{"formula": "ordered PbZr0.2Ti0.8O3", "sg": "Cmm2", "xc": "r²SCAN+rVV10", "K0 [GPa]": 106}
{"formula": "nickelskutterudite (NiAs3)", "sg": "Im-3", "xc": "r2SCAN meta-GGA", "density [g/cm^3]": 6.50, "energy above the lowest-energy combination of other phases [meV atom⁻¹]": 18, "E_coh [eV/atom]": 3.51, "electronic density of states at the Fermi level N(EF) [per eV per atom]": 0.59, "experiment": "density = 6.4286 g/cm³ (300 K)"}
{"formula": "Mn3CoSi4", "sg": "R3", "xc": "r²SCAN+DMFT at 600 K with a fixed double counting, paramagnetic", "calculated paramagnetic-phase band gap from dynamical mean-field theory [eV]": 0.0, "largest single-axis instantaneous local moment from dynamical mean-field theory [μB]": 1.86, "local magnetic moment at long times in dynamical mean-field theory [μB]": 0.45}
{"formula": "GaRh5Zr2", "sg": "P4/mmm", "xc": "r2SCAN meta-GGA", "K0 [GPa]": 213}
{"formula": "WO5P", "sg": "C2/c", "xc": "r²SCAN+U", "average volume per atom [Å³/atom]": 12, "experiment": "WO5P (Pna21): volume = 13.67 Å³/atom (diffraction)"}
{"formula": "NbCu2KS4", "sg": "Ama2", "xc": "r²SCAN+rVV10", "net magnetic moment μ [μB/atom]": 0.0}
{"formula": "WC-type VN", "xc": "DFT (PBEsol)", "net magnetic moment μ [μB/atom]": 0.0}
{"formula": "MgP2", "sg": "Pna21", "case": "(201) facet", "xc": "r2SCAN meta-GGA", "surface energy [J/m²]": 0.7}
{"formula": "Fe4Ba4O11", "sg": "P1", "xc": "r²SCAN+U", "net magnetic moment μ [μB/atom]": 0.1}
{"formula": "Fe3Y", "sg": "R-3m", "xc": "r2SCAN meta-GGA", "net magnetic moment μ [μB/atom]": 1.6, "experiment": "saturation moment per atom = 1.33 μB (2 K, SQUID magnetometry)"}
{"formula": "Ag2BaGeTe4", "sg": "I222", "xc": "r²SCAN+rVV10", "average volume per atom [Å³/atom]": 32}
{"formula": "CuCd2InSe4", "sg": "I-42m", "xc": "HSE06 hybrid DFT", "calculated minimum vertical gap between the valence and conduction bands [eV]": 1.04, "experiment": "CuCd2InSe4 (alloy, F-43m): band gap = 1.05 eV"}
{"formula": "Ga2Si2O7", "sg": "P21/c", "xc": "r2SCAN meta-GGA", "E_f [eV/atom]": -2.6}
{"formula": "BeMgSi2P4", "sg": "I-4", "case": "(102) facet", "xc": "r²SCAN+rVV10", "surface energy [J/m²]": 1.1}
{"formula": "Heusler-type Mn3Si", "case": "(100) facet", "xc": "r2SCAN meta-GGA", "surface energy [J/m²]": 1.7}
{"formula": "chalcopyrite ZnGeP2", "sg": "I-42d", "xc": "the relaxation of a second structure type (r²SCAN+rVV10)", "DFT bandgap difference (α-NaFeO2 type minus original structure) [eV]": -1.38, "volume change on transformation to the α-NaFeO2-type structure [%]": -17.0}